Calculated properties

## tetragonal CuMn2O4 [I4_1/amd, No. 141]
r2SCAN results
max. atomic moment: 2.98 μB
saturation magnetisation μ_0M_s: 0.00 T
magnitude of the spin polarisation P at the Fermi energy: 0.00 %
min(E_non-FM) − E_FM: -8 meV per magnetic atom

## CaCu2O3 [Pmmn]
r2SCAN results
max. atomic moment: 0.51 μB
saturation magnetisation μ_0M_s: 0.00 T
lab value: ordered moment 0.2 μB (for Cu)

## tetragonal Fe5Ni2 [I4/mmm, No. 139]
r2SCAN results
remark: the magnetic order is undecided
max. atomic moment: 2.97 μB
saturation magnetisation μ_0M_s: 2.19 T
magnitude of the spin polarisation P at the Fermi energy: 67 %
min(E_non-FM) − E_FM: 3 meV per magnetic atom

## monoclinic CuGe5O14Pb3 [C2/c, No. 15]
r2SCAN results
remark: the magnetic order is undecided
max. atomic moment: 0.68 μB
saturation magnetisation μ_0M_s: 0.04 T
min(E_non-FM) − E_FM: 0.0 meV per magnetic atom

## monoclinic NbO4Ru [C2/m, No. 12]
r2SCAN results
remark: the magnetic order is undecided
max. atomic moment: 0.60 μB
saturation magnetisation μ_0M_s: 0.00 T
magnitude of the spin polarisation P at the Fermi energy: 0.00 %
min(E_non-FM) − E_FM: -1 meV per magnetic atom

## monoclinic Ca4O11Ti4 [Pm, No. 6]
r2SCAN results
max. atomic moment: 0.27 μB
saturation magnetisation μ_0M_s: 0.10 T
magnitude of the spin polarisation P at the Fermi energy: 85 %
min(E_non-FM) − E_FM: 6 meV per magnetic atom

## monoclinic Gd3LaO36Ta12 [Cm, No. 8]
r2SCAN results
remark: the magnetic order is undecided
max. atomic moment: 6.90 μB
saturation magnetisation μ_0M_s: 0.12 T
min(E_non-FM) − E_FM: 0.0 meV per magnetic atom

## tetragonal GeSe8V4 [I-4m2, No. 119]
r2SCANh results
remark: the magnetic order is undecided
max. atomic moment: 1.87 μB
saturation magnetisation μ_0M_s: 0.00 T

## cubic MnPd7 [Fm-3m, No. 225]
r2SCAN results
max. atomic moment: 4.27 μB
saturation magnetisation μ_0M_s: 0.63 T
magnitude of the spin polarisation P at the Fermi energy: 57 %
min(E_non-FM) − E_FM: 28 meV per magnetic atom

## CrP4 [C2/c]
r2SCAN results
remark: the magnetic order is undecided
max. atomic moment: 1.54 μB
saturation magnetisation μ_0M_s: 0.00 T
magnitude of the spin polarisation P at the Fermi energy: 0.00 %
min(E_non-FM) − E_FM: -4 meV per magnetic atom

## tetragonal GdO4V [I4_1/a, No. 88]
r2SCAN results
max. atomic moment: 6.89 μB
saturation magnetisation μ_0M_s: 0.00 T
min(E_non-FM) − E_FM: -1 meV per magnetic atom

## orthorhombic CoNiY [Imma, No. 74]
r2SCAN results
max. atomic moment: 1.57 μB
saturation magnetisation μ_0M_s: 0.00 T
magnitude of the spin polarisation P at the Fermi energy: 0.00 %
min(E_non-FM) − E_FM: -5 meV per magnetic atom

## hexagonal Ge3LaSc [P6_3/mmc, No. 194]
r2SCAN results
max. atomic moment: 0.16 μB
saturation magnetisation μ_0M_s: 0.04 T
magnitude of the spin polarisation P at the Fermi energy: 18 %
min(E_non-FM) − E_FM: 9 meV per magnetic atom

## orthorhombic Ba2O5Ta [Pnma, No. 62]
r2SCAN results
remark: the magnetic order is undecided
max. atomic moment: 0.59 μB
saturation magnetisation μ_0M_s: 0.09 T
min(E_non-FM) − E_FM: 0.0 meV per magnetic atom

## orthorhombic Cr13Mo3 [Amm2, No. 38]
r2SCAN results
max. atomic moment: 2.48 μB
saturation magnetisation μ_0M_s: 0.01 T
magnitude of the spin polarisation P at the Fermi energy: 2 %
min(E_non-FM) − E_FM: -247 meV per magnetic atom

## tetragonal C2O6Y [I-42d, No. 122]
r2SCAN results
max. atomic moment: 0.13 μB
saturation magnetisation μ_0M_s: 0.11 T
magnitude of the spin polarisation P at the Fermi energy: 100 %
min(E_non-FM) − E_FM: 42 meV per magnetic atom